{"formula": "(110) BaHg surface", "sg": "Pm-3m", "case": "14.4 Å thin film", "xc": "r²SCAN", "computed Eg [eV]": 0.0, "measured": "bulk BaHg (CsCl type, Pm-3m): band gap = 0 eV (a metal, no gap)"}
{"formula": "RbCuTiPN", "sg": "Pmm2", "xc": "SCAN", "computed Eg [eV]": 0.5}
{"formula": "Sn2Pt2S3Se5", "sg": "Pm", "case": "2D sheet, number of layers: 2", "xc": "HSE06@PBE", "computed Eg [eV]": 1.5}
{"formula": "(111) TiAg3 surface", "sg": "Pm-3m", "case": "9.4 Å thin film", "xc": "GGA-PBEsol", "computed Eg [eV]": 0.0}
{"formula": "calcium carbide-II", "sg": "C2/c", "xc": "GGA-PBEsol", "computed Eg [eV]": 1.7}
{"formula": "TiVO4", "sg": "Pnc2", "xc": "AM05", "computed Eg [eV]": 0.0}
{"formula": "WMoTeS3", "case": "2D sheet", "xc": "HSE", "computed Eg [eV]": 0.5}
{"formula": "ordered AlSe0.5S0.5", "sg": "R3m", "case": "2D sheet, number of layers: 4", "xc": "r2SCAN+D4", "computed Eg [eV]": 1.8}
{"formula": "(001) rock-salt silver chloride surface", "case": "5.6 Å thin film", "xc": "PBE0@PBE", "computed Eg [eV]": 3.6, "measured": "bulk AgCl (Fm-3m): band gap = 3.3 eV (approximate)"}
{"formula": "AlGa2N3", "sg": "Fmm2", "xc": "GGA-PBEsol", "computed Eg [eV]": 1.0, "measured": "AlGa2N3 (alloy, P63mc): band gap = 4.09 eV (film, photoluminescence peak)"}
{"formula": "boron nitride", "sg": "P-6m2", "case": "2D sheet, number of layers: 4", "xc": "rev-vdW-DF2", "computed Eg [eV]": 4.3, "measured": "BN (P-6m2): optical gap = 5.83 eV (film, 1 layer, UV-vis absorption)"}
{"formula": "MgBe3O4", "sg": "P3m1", "case": "(11-20) surface, 7.2 Å film", "xc": "HSE06@PBE", "computed Eg [eV]": 5.5}
{"formula": "strontium nitride fluoride", "case": "slab cut parallel to the (11-20) plane, film thickness ~8 Å, {110}-oriented with respect to the parent cubic axes, H in place of the outermost F", "xc": "GGA-PBE", "computed Eg [eV]": 0.9}
{"formula": "zinc-blende CdSe", "sg": "F-43m", "xc": "PBEsol0", "computed Eg [eV]": 2.0, "measured": "band gap = 1.7 eV (zincblende, 300 K)"}
{"formula": "(001) diamond cubic silicon surface", "case": "5.4 Å film with H-terminated surfaces", "xc": "GGA-PBE", "computed Eg [eV]": 2.0, "measured": "bulk Si (adamantine, Fd-3m): band gap = 1.12 eV (300 K)"}
{"formula": "(100) lithium vanadium oxyfluoride surface", "sg": "C2/m", "case": "8.8 Å thin film", "xc": "HSE", "computed Eg [eV]": 0.0}